Compound & Space group & Case & observed & Method & Remark & Result \\
\hline
tetragonal Co6TiW & P4/mmm & +2.25% (001) biaxial strain, out-of-plane dimension fixed & - & PBE & doubtful & energy relative to the unstrained cell 18.36 meV/atom \\
tetragonal Cu3SSe2 & P4/nmm & - & - & rev-vdW-DF2 & - & volume 18.2 Å³ per atom \\
tetragonal Ge2N4Si & I-42d & -1% equibiaxial strain in (001) & - & PBE & - & volume 11.0 Å³ per atom \\
orthorhombic S4SnW & Imma & ε_[010] = -0.5%, uniaxial & - & PBEsol & - & volume 22.3 Å³ per atom \\
rhombohedral Sb2Te3 & R-3m & - & band gap = 0.3 eV (300 K) & B3LYP & - & theoretical band gap 0.74 eV \\
monoclinic Hf2S8TiZr & P2/m & ε_[010] = +1.5%, uniaxial & - & PBE+D3(BJ) & - & theoretical smallest direct gap 0.479 eV \\
monoclinic CdMgTe4Zn2 & Pm & - & - & PBE & - & hole mass (harmonic mean over directions) 0.267 m_e \\
tetragonal O6PbSn5 & P4mm & +1.5% equibiaxial strain in (001) & - & rev-vdW-DF2 & - & strain normal to the (001) plane -1.387 % \\
Ga4TeSe2S & P3m1 & - & - & LDA & - & theoretical band gap 0.24 eV \\
InAlN2 & Cm & -0.8% biaxial strain in the (001) plane & - & PBEsol & - & mean electron mass 0.16 electron masses \\
V4GaS8 & F-43m & - & volume = 17.34 Å³/atom (diffraction) & SevenNet-0 (machine-learned potential) & - & volume 17.8 Å³ per atom \\
cubic RbCdF3 & Pm-3m & - & a = 4.398 Å, density = 4.971 g/cm³ (perovskite (cubic), 298 K, X-ray) & r2SCAN & - & lattice constant a 4.415 Å; density 4.917 g/cm³; mean distance to the nearest neighbour 2.391 Å \\
cubic GeSe2 & Pa-3 & - & GeSe2 (phase not stated): formation enthalpy = -93.2 kJ/mol (single crystal, 298.15 K, mean of two discrepant calorimetric methods, uncertainty 12 kJ/mol, fluorine combustion) & PET-OMAD-S (machine-learned potential) & doubtful: it includes the strain energy of another functional's geometry & energy of formation -0.06 eV per atom \\
face-centered cubic Ag & - & at a pressure of 3 GPa & Ag (Fm-3m) at ambient pressure: volume = 17.06 Å³/atom (diffraction) & PBEsol & - & volume 16.3 Å³ per atom \\
Sr2Ca2Sb2O & Imm2 & - & - & r2SCAN & - & volume 28.4 Å³ per atom \\
Hf2ZrTi2N5 & I4/mmm & -0.75% biaxial strain in the (001) plane & - & PET-OMat-S (machine-learned potential) & - & volume 11.0 Å³ per atom \\
tetragonal CoMnNi6 & P4/mmm & sheared by +3% between the [100] and [001] axes & - & PBE & - & net moment 1.14 μB per atom \\
tetragonal LiMg6MnO8 & P4/mmm & - & - & MACE-MPA-0 (machine-learned potential) & - & volume 9.7 Å³ per atom \\
PdNiSi & P-62m & - & - & PBE & - & density of states within about 0.2 eV of the Fermi level 0.245 states/eV per atom \\
tetragonal ordered Hf0.5Zr0.5O2 & P4/mmm & - & - & PBE & - & lattice constant a 3.603 Å; lattice constant c 5.096 Å; density 8.378 g/cm³; mean distance to the nearest neighbour 2.202 Å; shortest distance from Zr to its first shell of neighbours 2.212 Å; longest distance from Zr to its first shell of neighbours 2.212 Å \\
monoclinic CuZr & Cm & -1% equibiaxial strain in (010) & - & PBEsol & - & density of states within about 0.2 eV of the Fermi level 1.000 states/eV per atom; energy relative to the unstrained cell 2.090 meV/atom; mean in-plane stress, positive in tension -1.920 GPa \\
Pd3Fe & I4/mmm & - & Pd3Fe (atomically ordered cubic (Cu3Au type), Pm-3m): bulk modulus = 183 GPa (high-pressure powder neutron diffraction) & MACE-MPA-0 (machine-learned potential) & - & bulk modulus 170 GPa \\
smithsonite (ZnCO3) & R-3c & +2.25% biaxial strain in the (0001) plane & - & PBE & - & mean electron mass 0.65 electron masses \\
cubic PtSiV & F-43m & - & - & PBEsol & - & energy of formation -0.37 eV per atom \\
hexagonal MoN5Ti4 & P-6m2 & lattice fixed to that of W4MoN5 & - & r2SCAN & - & density of states within about 0.2 eV of the Fermi level 0.772 states/eV per atom \\
orthorhombic MgMnSeTe & Pmm2 & - & - & MS2 & - & energy of formation -0.79 eV per atom \\
3R-GaSe & - & - & band gap = 2.01 eV (295 K, photoluminescence peak) & HSE06@PBE & - & theoretical smallest direct gap 1.399 eV \\
hexagonal Ge6Mn3Nb3Y & P6mm & -0.8% equibiaxial strain in (0001) & - & PBEsol & - & strain normal to the (0001) plane 0.441 % \\
hexagonal ordered SnS0.5Se1.5 & P-6m2 & lattice fixed to that of W2SSe3 & - & r2SCAN+D3(BJ) & - & density of states within about 0.4 eV of the Fermi level 0.473 states/eV per atom \\
rock-salt CdO & - & +1.6% uniaxial deformation along [110], cell otherwise fixed & - & PBE & - & energy relative to the unstrained cell 1.782 meV/atom; uniaxial stress, positive in tension 2.833 GPa \\
Pt5InP & P4/mmm & - & - & PBE & - & energy of formation -0.44 eV per atom \\
monoclinic GeN8Si4Sn & Pm & - & - & GFN1-xTB (tight binding) & - & hole mass (harmonic mean over directions) 2.092 m_e \\